## B1 LiCl
B3LYP results
remark: of the electrons alone, at long wavelengths
RI: 1.66
birefringence: 0.000
observed: refractive index 1.662 (at 589.3 nm, immersion method)

## perovskite GdMnO3
optB88-vdW results
mean atomic volume: 12 A^3/atom
observed: volume 11.59 Å³/atom (diffraction)

## half-Heusler LiZnN, geometry optimized with r2SCAN
HLE17 results
calculated direct gap Eg^dir: 1.27 eV
observed: band gap 1.91 eV (at an unstated temperature)

## A15 V3Si
r2SCAN+D3 results
elastic stiffness constant C33: 351 GPa
elastic stiffness constant C44: 84.3 GPa
elastic stiffness constant C66: 84.3 GPa
observed: C44 81 GPa (A15)